DFT results

Crystal & Symmetry & Case & Method & Remark & Mean atomic volume [A^3/atom] & measured \\
\hline
HfSiO₄ & I4₁/amd, #141 & +1% biaxial strain in the (110) plane & SevenNet-l3i5 (machine-learned potential) & - & 11.1 & unstrained HfSiO4 (I41/amd): volume = 10.73 Å³/atom (diffraction) \\
Y2ZrP3 & I4/mmm & -1% biaxial strain in the (001) plane & r²SCAN & - & 20.8 & - \\
Nb4Mo3Ni & Pmmm & - & r²SCAN & - & 16.2 & - \\
CaSn₂ & P3̄m1, #164 & +4.5% uniaxial strain along [11-20] & HISS & - & 30.9 & - \\
FeNbF₆ & Fm3̄m, #225 & +1% biaxial strain in the (001) plane & PBEsol & - & 16.2 & unstrained FeNbF6 (R-3): volume = 14.85 Å³/atom (diffraction) \\
YLuV₂O₈ & I4̄, #82 & - & PBEsol & - & 11.4 & - \\
Te₂Se & P6₃mc, #186 & - & rVV10 & - & 31.4 & - \\
HfVN₂ & Pmmn, #59 & - & PET-OMat-S (machine-learned potential) & not the ground state & 10.4 & - \\
LaCu₂Ga₃ & P6/mmm, #191 & +0.8% biaxial strain in the (10-10) plane & PET-OMat-S (machine-learned potential) & - & 17.9 & - \\
CdPbGePAs & P1, #1 & - & r²SCAN & - & 25.0 & - \\
D022 TaNi₃ & - & -1.2% biaxial strain in the (100) plane & r2SCAN+SOC & - & 11.9 & unstrained TaNi3 (I4/mmm): volume = 12.26 Å³/atom (diffraction) \\
Sc₂TaPt₃ & Immm, #71 & - & r²SCAN & - & 18.2 & - \\
SrAl₂S₄ & Cccm, #66 & - & PBEsol & - & 22.8 & - \\
WMo₃S₄Se₂Te₂ & P3m1, #156 & - & HSE06+D3(BJ) & - & 18.6 & - \\
Zr4PdHg & P4/mmm & - & PBEsol & - & 20.6 & - \\
CaGa₂Bi₂O₇ & R32, #155 & - & PBEsol & - & 16.1 & - \\